DFT results

| crystal | symmetry | case | theory | remark | result | lab value |
|---|---|---|---|---|---|---|
| monoclinic AlGa4InSb6 | Cm | - | r2SCAN | - | lattice constant a 7.576 Å; lattice constant b 13.13 Å; lattice constant c 7.216 Å | - |
| orthorhombic Ni5V | Cmmm | (100) face, t_film = 5.2 Å | r²SCAN+rVV10 | - | work function 4.85 eV | - |
| CaMg2PAs | P3m1 | - | evGW0@r²SCAN | - | theoretical band gap 2.41 eV | - |
| trigonal Ga3Sr3Si2SbO14 | P321 | point defect In_Ga, on 1 of 6 sublattice sites | PBEsol | - | substitution energy 1.27 eV | - |
| tetragonal BeSr3N2O | P4/mmm | point defect Li_Be, on 1 of 4 sublattice sites | WC | doubtful: the moment doesn't fit the electron count, so bands are partly filled on this k-mesh | net spin moment of the cell 0.556 μB; largest spin moment on one atom 0.116 μB | - |
| Hf2Pt3 | I4/mmm | (001) surface, 7.3 Å film | PBEsol | doubtful | work function 5.25 eV | - |
| Pb3S2I2 | C2/m | (110) surface, 12.3 Å film | HISS+SOC | - | theoretical smallest direct gap 2.261 eV | - |
| tetragonal In2SbTe | P4/mmm | - | MACE-MPA-0 (machine-learned potential) | - | lowest optical phonon at the zone centre (negative if imaginary) 20.79 cm⁻¹ | - |
| orthorhombic BiPd8Sr4Sb3 | Fmm2 | - | PET-OMat-S (machine-learned potential) | - | transverse speed of sound in a polycrystal 1.506 km/s; elastic Debye temperature 173.4 K | - |
| rhombohedral MnK2GeF6 | R-3 | point defect Ag_Ge, on 1 of 4 sublattice sites | r2SCAN | doubtful: the cell's symmetry or starting geometry may have kept it from a lower structure | substitution energy 0.56 eV | - |
| tetragonal RhRuHf2 | P4/mmm | - | r2SCAN | - | theoretical band gap 0.00 eV | - |
| Mg6Si3Ge | Amm2 | - | LAK | doubtful: it includes the strain energy of another functional's geometry | energy of mixing from Mg3Si2 and Mg3Ge2 in the P4/mbm structure 3.305 meV/atom | - |
| chalcopyrite AlAgS2 | - | point defect Ni_Al, on 1 of 10 sublattice sites | DD-r²SCANH | doubtful | theoretical widest gap near the Fermi level 1.779 eV | undoped AlAgS2 (I-42d): band gap = 3.13 eV (single crystal, room-temperature gap) |
| Ti3GaC | C2/m | - | r2SCAN | - | density of states within about 0.4 eV of the Fermi level 0.693 states/eV per atom | - |
| kesterite ZnCu2GeS4 | - | point defect Se_Cu (site 2 of 2), on 1 of 8 sublattice sites | vdW-DF2 | doubtful: it includes the strain energy of another functional's geometry | substitution energy 2.72 eV | - |
| monoclinic TlAsSe3 | P2_1 | - | HSE06 | - | theoretical band gap 1.27 eV | - |
| tetragonal Ni5GeS2 | I4/mmm | point defect Br_S, on 1 of 8 sublattice sites | r²SCAN+rVV10 | doubtful: the cells may be in different spin or electronic states, so their differences needn't come from the stated change | density of states within about 0.4 eV of the Fermi level 0.530 states/eV per atom; net spin moment of the cell 5.095 μB | - |
| rhombohedral Pb4S2SeTe | R-3m | (10-10) face, t_film = 3.7 Å | HSE06 | - | theoretical band gap 1.09 eV | - |
| tetragonal Bi2SnZn | I-42d | (110) face, t_film = 9.1 Å | r²SCAN+SOC | doubtful: it includes the strain energy of another functional's geometry | surface energy 0.40 J/m² | - |
| alpha-V2O5 | - | point defect Re_V, on 1 of 8 sublattice sites | PBEsol+U | - | net spin moment of the cell 2 μB; largest spin moment on one atom 0.932 μB | - |
| Sr3SmRhO6 | R-3c | - | PBEsol | - | lattice constant a 9.726 Å; lattice constant c 11.36 Å | a = 9.786, c = 11.481 Å (powder X-ray diffraction) |
| tetragonal Zn2Pd9W | P4/mmm | point defect Pt_Pd (site 2 of 4), on 1 of 36 sublattice sites | r2SCAN | - | substitution energy -0.08 eV | - |
| Ir2Cu3Al5 | C2/m | Ag substituting for Cu (10-fold site), 1 in 12 | r2SCAN | - | density of states within about 0.4 eV of the Fermi level 0.302 states/eV per atom | - |
| monoclinic Zn2Pd3O8 | C2/m | (110) face, t_film = 10.0 Å | r²SCAN+rVV10 | - | electron affinity 6.37 eV | - |